Calculations on chalcopyrite NaPN2 (I-42d) with r2SCAN yield a mean atomic volume of 10.7 Å³/atom. In the lab, NaPN2 (I-42d) shows a volume of 10.78 Å³/atom (diffraction). Calculations on monoclinic Be(BF4)F (Cc, #9) (gap: HSE06, wavelength: 150, thickness: 500) with an independent-particle absorption spectrum (r2SCAN+rVV10, shifted to HSE06's gap) yield a computed absorption onset offset E_onset − Eg of 0.53 eV, an index of refraction at 150 nm of 1.39 and a birefringence at 150 nm of 0.004. With r2SCAN, we obtain for tetragonal Zn2SeS (P-4m2, #115) an electron band mass of 0.17 m0. Calculations on cubic RuCuBe2 (Fm-3m, #225) with r2SCAN yield a ρ of 7.61 g/cm^3, a crystal binding energy relative to isolated atoms of 4.70 eV atom⁻¹ and a density of states at the Fermi level of 0.26 per eV per atom. With r2SCAN, we obtain for SrAu2 (Imma) a mean atomic volume of 24.7 Å³/atom. In the lab, it shows a volume of 24.15 Å³/atom (diffraction). Calculations on rhombohedral MgWP2 (R-3m, #166) with r2SCAN+rVV10 yield an enthalpy of formation of -0.54 eV atom⁻¹. With r2SCAN, we obtain for tetragonal Na6Mg2Bi3Sb4 (P4/nmm, #129) a ρ of 5.16 g/cm^3, an E_compound − E_competing phases of 56 meV atom⁻¹, a crystal binding energy relative to isolated atoms of 2.23 eV atom⁻¹ and a density of states at the Fermi level of 0.34 per eV per atom. With r2SCAN, harmonic, we obtain for tolovkite (IrSbS) (element: Sb) a minimum optical phonon frequency at q = 0 (r2SCAN, imaginary given as negative) of 110 cm⁻¹, a highest Γ-point phonon frequency without LO-TO splitting (r2SCAN) of 358 cm⁻¹, a lowest r2SCAN phonon frequency at zone-boundary points q = G/2 (negative if imaginary) of 72 cm⁻¹, a max. imag. phonon freq. (r2SCAN, listed as negative, 0 if none) of 0 cm⁻¹, a highest frequency in the r²SCAN phonon dispersion of 359 cm⁻¹ and a ⟨ωph⟩ (r2SCAN) of 212 cm⁻¹. With r2SCAN+rVV10, averaged at 300 K, we obtain for Hg2GeSe4 (Pc) an average hole effective mass of 0.57 m0. Calculations on monoclinic ZrTiSe2S4 (Pm, #6) with r2SCAN+rVV10 yield a computed band-gap energy of 0.36 eV. Calculations on monoclinic CaLu2Te4 (P2/m, #10) with r2SCAN+rVV10 yield an electron band mass of 0.36 m0. With r2SCAN, we obtain for cubic Cs2TlBiCl6 (Fm-3m, #225) a clamped-ion permittivity ε∞ computed with the r2SCAN functional of 3.64. With r2SCAN+rVV10, we obtain for monoclinic CsPO2S (P2_1/c, #14) (remark: with a line 81% as strong at 164 cm⁻¹) a position of the strongest Raman peak between 120 and 400 cm⁻¹ of 239 cm⁻¹. Calculations on rhombohedral anhydrous magnesium chloride (MgCl2) (R-3m, #166) with PBE yield an electron band mass of 0.44 m0. Calculations on BaIr2P2 (I4/mmm) with r2SCAN+rVV10 yield a total solar absorptance of a smooth, flat surface of 56 %, a −Re(ε)/Im(ε) at a wavelength of 633 nm of 0.00 and an optical reflectance for 633 nm light of 39 %. With r2SCAN+rVV10, we obtain for K3V(O2)4 (I-42m) a total magnetic moment per atom of 0.00 μB/atom. Calculations on trigonal C2H (P-3m1, #164) with r2SCAN yield a total magnetic moment per atom of 0.00 μB/atom. With r2SCAN, we obtain for tetragonal CsAu3 (I4_1/amd, #141) a ρ of 9.05 g/cm^3, a crystal binding energy relative to isolated atoms of 2.97 eV atom⁻¹ and a density of states at the Fermi level of 0.139 per eV per atom. With r2SCAN, we obtain for orthorhombic AgMoO2(AsO4) (Pnma, #62) a ρ of 4.97 g/cm^3 and a crystal binding energy relative to isolated atoms of 4.62 eV atom⁻¹. With r2SCAN, we obtain for orthorhombic argentic oxide (AgO) (Cccm, #66) a total magnetic moment per atom of 0.00 μB/atom. With r2SCAN, we obtain for orthorhombic NaIrO3 (Pmma, #51) (nonmagnetic calculation) a ρ of 7.28 g/cm^3, a crystal binding energy relative to isolated atoms of 4.50 eV atom⁻¹ and a density of states at the Fermi level of 0.46 per eV per atom. With r2SCAN+rVV10, we obtain for orthorhombic Rb2HfAs2 (Ibam, #72) a static k value of 10.4. Calculations on orthorhombic Li2MgF4 (Cmmm, #65) with r2SCAN+U yield a computed lowest direct bandgap of 8.88 eV. With r2SCAN+rVV10, we obtain for B2TeSe4 (I4/m) (remark: without LO-TO splitting) a highest optical phonon frequency at Γ of 713 cm⁻¹.